Computed values

| formula | space group | case | method | remark | result | experimental value |
|---|---|---|---|---|---|---|
| In5NP2As2 | R3m | at 4 GPa | GAM | - | mean atomic volume 24.4 Å³ per atom | - |
| magnesium metavanadate (MgV2O6) | C2/m | biaxially strained by -1.6% in the (010) plane | r²SCAN | without LO-TO splitting | highest optical phonon frequency at Γ 1019 cm^-1 | unstrained MgV2O6 (monoclinic brannerite-type, C2/m): highest zone-centre phonon 922 cm⁻¹ (powder, 300 K, Raman) |
| HfZrN2 | P4/mmm | - | rSCAN | - | mean atomic volume 11.7 Å³ per atom | - |
| Hf2PbN | P6_3/mmc | - | TM | - | calculated band gap 0.00 eV | - |
| ZnThN2 | Pmmn | - | r²SCAN | - | electron effective mass 0.26 m_0 | - |
| GaPSSe3 | P1 | - | DFT-LDA | - | mean atomic volume 23.4 Å³ per atom | - |
| LiFe2SiP | I4mm | - | r²SCAN | - | N(E) within ~0.2 eV of E_F 0.481 states/eV per atom | - |
| Mg2Cd2SeS3 | Imm2 | - | GGA-PBEsol | - | average ε_∞ 7.769; direction-averaged n(0) 2.787 | - |
| MgGa2GeN4 | Pm | constrained to the MgAl2GeN4 lattice | HSE | - | calculated minimum direct energy gap 3.275 eV | - |
| YZrPtPd | F-43m | - | HSE | - | N(E) within ~0.2 eV of E_F 0.625 states/eV per atom; average Fermi velocity 5.116 10⁵ m/s | - |
| antiperovskite Gd3AlC | - | - | HSE | - | magnetic moment 4.24 μB per atom | - |
| MgZnO2 | P-4m2 | - | GW (G₀W₀@PBEsol) | - | calculated band gap 3.73 eV | MgZnO2 (alloy, P63mc): band gap 4.5 eV (film) |
| LuScTe2BrCl | Pmm2 | biaxially strained by -1.5% in the (001) plane | r2SCAN+D3(BJ) | - | mean atomic volume 30.3 Å³ per atom | - |
| MgYZn4 | Immm | - | rev-vdW-DF2 | - | mean atomic volume 18.9 Å³ per atom | - |
| Cs2RhClBr5 | I4mm | - | PET-OMat-S (machine-learned potential) | - | mean atomic volume 35.9 Å³ per atom | - |
| K2SeI4 | I4/mmm | shear strain of +1.12% between the [001] and [110] directions | GGA-PBEsol | - | ε(0) 8.7 | - |